DFT results

r2SCAN meta-GGA predicts that Sn$_2$Ga$_3$CoLa$_3$ (P-62m) has a formation energy of -0.62 eV per atom.
r2SCAN meta-GGA predicts that B$_\text{Si}$ (next to 1 Ge and 3 Si) in Ge$_2$Si$_3$ (I4$_1$) (1 of 24 replaced) has a lattice constant a of 8.676 Å, a lattice constant c of 5.483 Å, a mean distance from the doped site to its 4 nearest neighbours of 2.089 Å and a change in volume per atom of -2.240 %.
HSE06 hybrid DFT gives Al$_2$Ca$_4$N (110) (I4$_1$/amd) (8.5 Å thick) a density of states within about 0.2 eV of the Fermi level of 0.303 states/eV per atom.
SevenNet-l3i5 (machine-learned potential) gives Pd4AuIn (C2/m) a volume of 16.7 Å³ per atom.
HSE06 hybrid DFT gives the (110) surface of Zn2OSe (I-42d) (3.6 Å film) an electron affinity of 3.17 eV.
r2SCAN meta-GGA gives V$_\text{P}$ (q = 0) in ZnCuP$_2$O$_7$ (C2) (33 atoms/cell) a mean outward shift of the defect site's first shell of neighbours of 0.012 Å and a largest shift of a host atom of 0.722 Å.
MS-PBEl predicts that a (100)-cut slab of Cu$_8$Pd (t$_{film}$ ≈ 12 Å, surface ∥ parent {110}_cubic, outermost Cu → Au) has a theoretical band gap of 0.00 eV.
DFT (PBEsol) gives Bi$_2$SmO$_4$Cl (P4/mmm) a lattice constant a of 3.872 Å and a lattice constant c of 8.909 Å. In experiments on it, a = 3.887, c = 8.95 Å.
DFT (PBEsol) predicts that Ti substituting for Zr (next to 3 Mg, 3 Sc and 6 Zr) in Mg3ScZr2 (C2/m) (1 in 12) has a density of states within about 0.4 eV of the Fermi level of 0.921 states/eV per atom.
SevenNet-l3i5 (machine-learned potential) gives SnAg$_2$MgSe$_4$ (I-42m) an elastic constant C44 of 15.79 GPa, a highest zone-centre vibration of the computed cell of 257.5 cm⁻¹, a Poisson's ratio (Hill average) of 0.371, a longitudinal speed of sound in a polycrystal of 3.512 km/s, a transverse speed of sound in a polycrystal of 1.589 km/s and an elastic Debye temperature of 174.8 K.
DFT (PBEsol) gives a neutral Cu vacancy (site 2 of 3) in PdCu5Zn6 (Cmmm) (36-atom cell) a density of states within about 0.4 eV of the Fermi level of 0.297 states/eV per atom.
revTPSS predicts that TiMg$_2$GeN$_4$ (Pmn2$_1$) has a hole mass (harmonic mean over directions) of 1.436 m_e.
HSE06+D3(BJ) gives Lu$_\text{Zr}$ in CdI2-type ZrTe$_2$ (1 of 9 replaced) (remark: doubtful: it includes the strain energy of another functional's geometry) a substitution energy of -0.42 eV.
DFT (PBEsol) gives Ga$_3$Ag$_2$RhY$_3$ (P-62m) a formation energy of -0.61 eV per atom.
MACE-MPA-0 (machine-learned potential) predicts that PtNi$_3$Nb$_8$ (I4mm) has a transverse speed of sound in a polycrystal of 2.625 km/s and an elastic Debye temperature of 347.3 K.
DFT (PBEsol) predicts that Re substituting for Mo in TaMoIr2Co4 (Amm2) (1 in 4) has a density of states within about 0.4 eV of the Fermi level of 0.822 states/eV per atom, a spin polarisation near the Fermi level of -0.40 %, a net spin moment of the cell of 2.154 μB and a largest spin moment on one atom of 0.279 μB.
HSE06 hybrid DFT gives the (100) surface of Ag2InBS4 (I-4) (11.1 Å film) a surface energy of 0.60 J/m².
vdW-DF3-opt1 predicts that PdSrSb (I4$_1$md) has a density of states within about 0.4 eV of the Fermi level of 0.457 states/eV per atom.
DFT (PBEsol) gives SnCaO$_3$ (10-11) (R-3) (18.2 Å thick) a surface energy of 1.35 J/m².
HSE06 hybrid DFT predicts that PtSbSe (11-20) (P3m1) (3.9 Å thick) has a theoretical band gap of 0.00 eV.
DFT (PBEsol) predicts that Au$_2$Ba$_3$Ge$_4$ (001) (C2/m) (9.0 Å thick) has a density of states within about 0.2 eV of the Fermi level of 0.707 states/eV per atom.
r2SCAN meta-GGA predicts that a neutral Os vacancy in NbOsSb (F-43m) (24-atom cell, from the pure elements) has a formation energy of 3.52 eV.
mBEEF predicts that Hf$_\text{K}$ in NbKO$_3$ (Pm) (1 of 6 replaced) (remark: doubtful) has a net spin moment of the cell of 0.948 μB.
r²SCAN+D3(BJ) predicts that VNbB (001) (I4/mmm) (6.5 Å thick) has a surface energy of 3.53 J/m².
HSE06 hybrid DFT predicts that a (10-10) film of La3Pt2NiSn3 (about 13 Å thick (on the ordered crystal's own axes), with Y for the outermost La) has a theoretical band gap of 0.00 eV.
r²SCAN+SOC gives the (11-20) surface of Y2SnC (P63/mmc) (9.0 Å film) a work function of 2.96 eV.
DFT (PBEsol) predicts that Cu$_7$Ni$_2$ (P-62m) has a formation energy of 0.06 eV per atom.
DFT (PBEsol) predicts that a (110)-cut slab of Pt$_4$Co$_5$ (t$_{film}$ ≈ 11 Å, surface ∥ parent {100}_cubic, outermost Co → Ni) has a work function of 5.33 eV.
HSE06 hybrid DFT gives RuPdF$_6$ (10-10) (R-3) (7.2 Å thick) a largest spin moment on one atom of 1.841 μB.
r2SCAN meta-GGA predicts that Pb$_\text{Ir}$ in A15 IrV$_3$ (12.5% Pb substitution) has a lattice constant a of 4.786 Å, a mean distance from the doped site to its 12 nearest neighbours of 2.765 Å and a change in volume per atom of 1.890 %.
HSE03 gives ScAgZn2 (F-43m) a theoretical band gap of 0.00 eV.
DFT-LDA predicts that an isolated sheet of Ga$_3$InTeSe$_3$ (Cm) (layer number N = 1) has a theoretical band gap of 0.95 eV.